| Compound | Space group | Case | observed | Method | Compression modulus [GPa] |
|---|---|---|---|---|---|
| double perovskite Ba2MnMoO6 | - | - | - | DFT (r2SCAN) | 134 |
| Pt3Th | P6_3/mmc, hexagonal | - | - | DFT (r2SCAN) | 186 |
| Sc2Mn3Cu9As7 | P-6 | - | - | DFT (r2SCAN) | 108 |
| silicon | - | - | bulk modulus 99 GPa (diamond) | r²SCAN+rVV10 | 98 |
| TeCl | C2/m | - | - | r²SCAN+rVV10 | 19 |
| BaNiSn3 | I4mm | - | - | DFT-PBEsol | 65 |
| F6NiTi | R-3, rhombohedral | - | - | r²SCAN+U+rVV10 | 34 |
| gadolinium niobate | C2/c, monoclinic | - | bulk modulus 164 GPa (powder, high-pressure X-ray diffraction) | DFT (r2SCAN) | 144 |
| Fe3GaNb2 | P6_3/mmc, hexagonal | - | - | DFT (r2SCAN) | 164 |
| La2MoO5 | P4/m, tetragonal | - | - | r²SCAN+U | 130 |
| Co3Lu2Si5 | C2/c, monoclinic | - | - | DFT (r2SCAN) | 156 |
| Au3Ge6Pd20 | Fm-3m, cubic | - | - | DFT (r2SCAN) | 158 |
| C3N2Ti8 | R-3m, rhombohedral | - | - | DFT (r2SCAN) | 189 |
| As2Mg5O10 | P-1, triclinic | spin polarisation off | - | r²SCAN+U+rVV10 | 53 |
| 1T-zirconium disulfide | - | - | bulk modulus 32.7 GPa (powder, synchrotron XRD without pressure medium) | DFT (r2SCAN) | 27 |
| Al4Fe3Mn2 | C2/m, monoclinic | - | - | DFT (r2SCAN) | 110 |